Q: What does PBEsol give for the zincblende gallium arsenide (110) surface [F-43m, #216] (6.1 Å thick layer) (remark: doubtful: it includes the strain energy of another functional's geometry)?
A: The specific surface energy is 0.77 J m-2.
As measured, the (110) surface of GaAs (F-43m) has a surface energy of 0.86 J/m² (zinc-blende, (110) face).

Q: What does PBE+D3(BJ) give for substitutional Bi on the Mo site (site 3 of 3) in WMo3S6Se2 [Cm, #8] (on 1 of 6 sublattice sites)?
A: The substitution energy is 6.12 eV.

Q: What does PBEsol give for MgLiSn [F-43m, #216]?
A: The cell length a is 6.349 Å, the ρ is 3.892 g cm⁻³, the average distance from each atom to its closest neighbor is 2.749 Å and the shortest interatomic contact is 2.749 Å.

Task: estimate the HSEsol result for a (11-20) film of Na2HCl (~7 Å slab cut parallel to {110} of the cubic parent structure, with F occupying the outermost Cl sites).
Answer: EA 1.00 eV

Task: estimate the r2SCAN result for the IrNiGe2 (100) surface [Pmn2_1, #31] (7.3 Å thick layer).
Answer: work function φ 4.76 eV

Task: estimate the rSCAN result for 3C-germanium carbide.
Answer: alloy formation energy referenced to the Fd-3m phases of carbon and germanium 319.5 meV per atom

Task: estimate the PBEsol result for a neutral O self-interstitial in alpha-quartz silica (supercell of 27 atoms).
Answer: calculated largest gap near EF 4.640 eV and calculated gap between the highest occupied and lowest unoccupied levels 4.640 eV
In the lab, undoped SiO2 (quartz, P3121) shows a band gap of 9.0 eV (approximate).

Q: What does r2SCAN give for a (001) film of OsSe2 (osmium diselenide) (approximately 9 Å thick, with Te on the outermost Se sites)?
A: The EA is 4.36 eV.

Q: What does LDA give for In2AlAs2Sb [P3m1, #156]?
A: The B0 is 57 GPa.

Q: What does r2SCAN give for a (110)-oriented surface of ZnTe (zinc telluride) [F-43m, #216] (17.5 Å thick layer)?
A: The ionization potential is 5.41 eV.
When it is measured, the ionisation energy is 5.75 eV ((110) face).

Q: What does PBEsol give for a (10-10) film of ScCuSi (thickness t ≈ 11 Å (ordered-cell indices), Mg substitution at the outermost Sc sites)?
A: The work function φ is 3.99 eV.

Task: estimate the PBEsol result for substitutional As on the Si site (next to 1 Ni, 5 Pt and 2 Si) in NiPt3Si4 [Pm, #6] (with 6.25% arsenic).
Answer: density of states within about 0.4 eV of the Fermi energy 0.287 states/eV per atom

Task: estimate the AM05 result for a sheet of In10AlGaTe12 (remark: doubtful: it includes the strain energy of another functional's geometry).
Answer: enthalpy of mixing from the two-dimensional end members In5GaTe6 and In5AlTe6 of the same structure type -0.141 meV per atom

Task: estimate the PBE result for Cs2PbCdBr5Cl [P4/mmm, #123].
Answer: me* 0.32 m_0

Task: estimate the HSE06@PBE result for the (001) surface of BaTeO3 [P21/m] (20.3 Å film).
Answer: ionization potential 5.96 eV

Task: estimate the PBEsol result for a neutral N vacancy (site 1 of 3) in NbMo3CN3 [P3m1] (32-atom cell).
Answer: density of states within about 0.4 eV of the Fermi energy 0.435 states/eV per atom

Q: What does LDA give for CoNiSi2 [Pmm2]?
A: The magnetization M is 0.06 Bohr magnetons per atom.

Q: What does MACE-MPA-0 (machine-learned potential) give for the NiAs-type palladium antimonide (10-10) surface (10.7 Å thick layer)?
A: The specific surface energy is 0.57 J m-2.

Task: estimate the WC result for substitutional Pt on the Au site in Mg5Au [R32, #155] (on 1 of 4 sublattice sites) (remark: doubtful).
Answer: density of states within about 0.4 eV of the Fermi energy 0.348 states/eV per atom

Task: estimate the LDA result for SrAuSi3 [I4mm] (under +0.75% of biaxial strain in the (001) plane (on the ordered crystal's own axes)).
Answer: density of states within about 0.4 eV of the Fermi energy 0.276 states/eV per atom

Q: What does PBEsol give for the Nb2W (001) surface [Fmmm, #69] (6.9 Å thick layer)?
A: The density of states within about 0.2 eV of the Fermi energy is 0.976 states/eV per atom.

Task: estimate the MACE-MPA-0+D3(BJ) (machine-learned potential) result for a sheet of MnBi2Te4 [R-3m, #166] (1L).
Answer: E_f -0.15 eV/atom

Q: What does LDA give for a sheet of HfSnSe4 [C2/m, #12] (2-layer)?
A: The density of states within about 0.2 eV of the Fermi energy is 0.239 states/eV per atom.

Task: estimate the LDA result for a (100)-oriented surface of Zr2Si (dizirconium silicide) [I4/mcm, #140] (9.8 Å thick layer) (remark: doubtful: it includes the strain energy of another functional's geometry).
Answer: specific surface energy 2.75 J m-2

Q: What does LDA give for the C40 vanadium disilicide (0001) surface [P6_422, #181] (12.6 Å thick layer)?
A: The magnetization M is 0.07 Bohr magnetons per atom.

Task: estimate the r²SCAN+rVV10 result for a neutral Al vacancy (site 4 of 10) in Al10Sb5PAs4 [P1] (40-atom cell, from the pure elements) (remark: doubtful: it includes the strain energy of another functional's geometry).
Answer: formation enthalpy 3.50 eV

Task: estimate the MS2 result for a (110)-oriented surface of MgO (magnesium oxide) [F-43m, #216] (21.2 Å thick layer).
Answer: ionization potential 5.58 eV
Experiment gives MgO (Fm-3m) an ionisation energy of 9.1 eV (UPS).

Task: estimate the PBEsol result for neutral antisite Sn on the Te sublattice in SnTe (tin telluride) [R-3m, #166] (Te-rich chemical potentials, 32 atoms per supercell, biaxial ε∥ = +0.75% in (0001)).
Answer: formation enthalpy 1.79 eV

Q: What does PET-MAD-S 1.6 (machine-learned potential) give for the TaFeP (001) surface [Pnma, #62] (3.4 Å thick layer)?
A: The specific surface energy is 2.83 J m-2.

Task: estimate the rSCAN result for ordered AlAs0.75P0.25 [P-43m, #215] (remark: doubtful: it includes the strain energy of another functional's geometry).
Answer: AlP–AlAs mixing energy (F-43m endmembers as reference) 5.268 meV per atom

Q: What does HSE06@PBE give for BiSbAs2SeTe5 [Cm, #8] (remark: doubtful: the step to a band edge, which was taken from another method's bands, may not hold here)?
A: The calculated energy gap is 0.00 eV.

Q: What does PBEsol give for the (100) surface of Fe3PtNi2 [C2/m] (7.7 Å film)?
A: The average distance from each atom to its closest neighbor is 2.425 Å, the slab thickness between the outermost nuclei is 6.169 Å and the shortest interatomic contact is 2.360 Å.